Computed values

Formula  Symmetry  Case  Functional  Remark  Result  expt.
monoclinic CoTe<sub>5</sub>  P2/m  -  PBEsol  -  density of states within about 0.2 eV of the Fermi level 0.598 states/eV per atom  -
orthorhombic Mo<sub>3</sub>TaV<sub>2</sub>  Cmmm  -  r2SCAN  -  density of states within about 0.2 eV of the Fermi level 0.687 states/eV per atom; Drude plasma energy (mean over directions) 7.412 eV; resistivity times mean free path, ρλ (mean over directions) 6.884 10⁻¹⁶ Ω m²  -
1T-MnSe<sub>2</sub>  P-3m1  -  BEEF-vdW  doubtful: it relaxed to a cell whose proportions differ from the given one's by over 8%  density of states within about 0.2 eV of the Fermi level 0.385 states/eV per atom; mean Fermi velocity 2.371 10⁵ m/s; spin polarisation near the Fermi level -6.99 %; largest spin moment on one atom 3.095 μB  MnSe2 (cubic, Pa-3): ordered moment 5 μB (for Mn, 4.2 K)
Ti4AlC2As  P-6m2  -  LDA (VWN)  -  density of states within about 0.2 eV of the Fermi level 0.579 states/eV per atom  -
orthorhombic MnZn<sub>5</sub>  Cmmm  -  HSE06  -  density of states within about 0.2 eV of the Fermi level 0.293 states/eV per atom; spin polarisation near the Fermi level -6.15 %; largest spin moment on one atom 4.257 μB  -
cubic AgCu<sub>4</sub>Hf  F-43m  -  HSE06  -  density of states within about 0.2 eV of the Fermi level 0.399 states/eV per atom; shear modulus (Hill average) 64.51 GPa; Young's modulus (Hill average) 167.3 GPa; elastic constant C11 215.0 GPa; elastic constant C12 98.25 GPa; elastic constant C44 68.98 GPa  -
CoAl3  Cmcm  on the lattice of AgAl3  TPSS  -  density of states within about 0.2 eV of the Fermi level 0.571 states/eV per atom  -
GePb2C2Sn  I-4m2  -  r2SCAN  -  density of states within about 0.2 eV of the Fermi level 0.417 states/eV per atom  -
Li2AgAl  F-43m  -  r2SCAN  -  density of states within about 0.2 eV of the Fermi level 0.307 states/eV per atom; mean Fermi velocity 10.53 10⁵ m/s; Drude plasma energy (mean over directions) 7.777 eV; resistivity times mean free path, ρλ (mean over directions) 8.920 10⁻¹⁶ Ω m²  -
tetragonal Mo<sub>8</sub>Ta  I4/mmm  under +2.25% shear between [001] and [100]  v2-sregTM  -  density of states within about 0.2 eV of the Fermi level 0.516 states/eV per atom  -
monoclinic AlInSe<sub>2</sub>Te  Cm  +1.6% biaxial strain in (001), no Poisson relaxation  LDA  -  density of states within about 0.2 eV of the Fermi level 0.074 states/eV per atom  -
Cu2Ga2O5  R3m  -  r2SCAN+D3(BJ)  -  density of states within about 0.2 eV of the Fermi level 0.276 states/eV per atom; spin polarisation near the Fermi level -99.96 %; largest spin moment on one atom 0.661 μB  -
CrB-type BNb  Cmcm  under +3% shear between [001] and [010]  rev-vdW-DF2  -  density of states within about 0.2 eV of the Fermi level 0.242 states/eV per atom; mean Fermi velocity 5.905 10⁵ m/s; energy relative to the unstrained cell 6.020 meV/atom; shear stress 5.560 GPa  -
InSn  P4/mmm  -1% uniaxial strain along [100]  optPBE-vdW  -  density of states within about 0.2 eV of the Fermi level 0.536 states/eV per atom; mean Fermi velocity 10.52 10⁵ m/s  -
tetragonal CuIn<sub>2</sub>Ni  P4/mmm  constrained to the Mg<sub>2</sub>NiCu lattice  PBEsol  -  density of states within about 0.2 eV of the Fermi level 0.234 states/eV per atom; mean Fermi velocity 10.34 10⁵ m/s; Drude plasma energy (mean over directions) 6.919 eV; Drude plasma energy (in the basal plane) 7.059 eV; Drude plasma energy (along c) 6.628 eV; resistivity times mean free path, ρλ (mean over directions) 11.14 10⁻¹⁶ Ω m²  -
hexagonal Cd<sub>5</sub>Rb  P6/mmm  constrained to the RbAu<sub>5</sub> lattice  PBEsol  -  density of states within about 0.2 eV of the Fermi level 0.439 states/eV per atom; Drude plasma energy (mean over directions) 5.746 eV; Drude plasma energy (in the basal plane) 4.870 eV; Drude plasma energy (along c) 7.185 eV; resistivity times mean free path, ρλ (mean over directions) 12.96 10⁻¹⁶ Ω m²; resistivity times mean free path, ρλ (in the basal plane) 15.81 10⁻¹⁶ Ω m²  -
rhombohedral Ba<sub>2</sub>CoIn  R3m  -  r2SCAN+rVV10  -  density of states within about 0.2 eV of the Fermi level 1.217 states/eV per atom; mean Fermi velocity 2.091 10⁵ m/s  -
tetragonal Al<sub>2</sub>In<sub>2</sub>La  I4/mmm  -  HSE06  -  density of states within about 0.2 eV of the Fermi level 0.478 states/eV per atom  -
monoclinic MoNbS<sub>6</sub>V  Cm  (001)-plane biaxial strain: +1%  r2SCAN  -  density of states within about 0.2 eV of the Fermi level 0.393 states/eV per atom  -
tetragonal AuCaZn<sub>3</sub>  I4mm  -  vdW-DF2  -  density of states within about 0.2 eV of the Fermi level 0.496 states/eV per atom  -
Ba2LaZrO6  C2/m  at 8 GPa  SCAN+rVV10  -  density of states within about 0.2 eV of the Fermi level 0.809 states/eV per atom  -
tetragonal LiRh<sub>2</sub>Ti  P4/mmm  -  r2SCAN+rVV10  -  density of states within about 0.2 eV of the Fermi level 0.395 states/eV per atom; mean Fermi velocity 5.948 10⁵ m/s  -
orthorhombic NiTe<sub>2</sub>  Pnnm  -  optB88-vdW  -  density of states within about 0.2 eV of the Fermi level 0.616 states/eV per atom  -
tetragonal CdMg<sub>2</sub>Ti  P4/mmm  -  r2SCAN  not the ground state  density of states within about 0.2 eV of the Fermi level 0.497 states/eV per atom; mean Fermi velocity 4.799 10⁵ m/s; spin polarisation near the Fermi level -11.55 %; largest spin moment on one atom 1.505 μB; Drude plasma energy (mean over directions) 4.679 eV; Drude plasma energy (in the basal plane) 4.828 eV  -
tetragonal AlCo<sub>2</sub>Ni  P4/mmm  under uniaxial strain of -3% in the [110] direction, other dimensions fixed  PBEsol  -  density of states within about 0.2 eV of the Fermi level 1.166 states/eV per atom; mean Fermi velocity 1.942 10⁵ m/s; spin polarisation near the Fermi level -67.43 %; largest spin moment on one atom 1.257 μB; energy relative to the unstrained cell 11.66 meV/atom; uniaxial stress, positive in tension -11.84 GPa  -
tetragonal BaGe<sub>2</sub>LaRu<sub>2</sub>  P4mm  -  PBEsol  -  density of states within about 0.2 eV of the Fermi level 0.716 states/eV per atom; shear modulus (Hill average) 28.58 GPa; Young's modulus (Hill average) 70.95 GPa; elastic constant C11 143.4 GPa; elastic constant C12 55.35 GPa; elastic constant C13 23.08 GPa  -
RuSi2Al6  P-62m  on the lattice of RuGa2Al6  rev-vdW-DF2  doubtful  density of states within about 0.2 eV of the Fermi level 0.390 states/eV per atom  -
gamma′-Co<sub>4</sub>N  -  -  mBEEF  -  density of states within about 0.2 eV of the Fermi level 0.977 states/eV per atom; spin polarisation near the Fermi level -77.86 %; largest spin moment on one atom 2.037 μB  Co4N (Pm-3m): ordered moment 1.43 μB (film, for Co, 300 K, XMCD)
orthorhombic OTi<sub>2</sub>  Cmcm  -  PBEsol  -  density of states within about 0.2 eV of the Fermi level 0.444 states/eV per atom; Drude plasma energy (mean over directions) 3.471 eV; resistivity times mean free path, ρλ (mean over directions) 15.95 10⁻¹⁶ Ω m²  -
trigonal S<sub>5</sub>TeTi<sub>2</sub>W  P3m1  constrained to the WMo<sub>2</sub>S<sub>5</sub>Te lattice  TASK  -  density of states within about 0.2 eV of the Fermi level 0.427 states/eV per atom; spin polarisation near the Fermi level 62.37 %; largest spin moment on one atom 0.749 μB  -
tetragonal AuCu<sub>3</sub>  I4/mmm  -  HSE06  -  density of states within about 0.2 eV of the Fermi level 0.221 states/eV per atom; mean Fermi velocity 13.27 10⁵ m/s  -
cubic AlCrNiTi  F-43m  under uniaxial strain of +2.4% in the [001] direction, other dimensions fixed  WC  -  density of states within about 0.2 eV of the Fermi level 1.855 states/eV per atom; mean Fermi velocity 1.443 10⁵ m/s; spin polarisation near the Fermi level -54.88 %; largest spin moment on one atom 1.876 μB  -